[r²SCAN+rVV10] AgInTe2 (silver indium telluride) (space group R3m): E_form = -0.3 eV atom⁻¹; vs experiment: AgInTe2 (I-42d): formation enthalpy = -115 kJ/mol (at 298 K, by electromotive force measurements)
[r²SCAN] BaAgPb2F8 (space group P-1): E_form = -2.6 eV atom⁻¹
[r²SCAN] CuMgNaH4 (space group P21/m): E_form = -0.2 eV atom⁻¹
[r²SCAN] Zr4Al (space group I4/m): E_form = -0.2 eV atom⁻¹
[r²SCAN] AlPt2Sr2 (space group Fdd2): E_form = -1.0 eV atom⁻¹
[r²SCAN] Bi2Rh3La2 (space group I213): E_form = -0.8 eV atom⁻¹
[r²SCAN+rVV10] Ag2PoAt (space group P-1): E_form = 0.0 eV atom⁻¹
[r²SCAN] Pt3NdB (space group P4mm): E_form = -1.0 eV atom⁻¹
[r²SCAN+rVV10] Cd4MnTe4Se (space group I-4): E_form = -0.6 eV atom⁻¹
[r²SCAN] Pb3O5 (space group Cmce): E_form = -1.0 eV atom⁻¹
[r²SCAN] AlGaPt4Sc2 (space group P4/mmm): E_form = -1.1 eV atom⁻¹
[r²SCAN] Ga2RuCo (space group P4/mmm): E_form = -0.3 eV atom⁻¹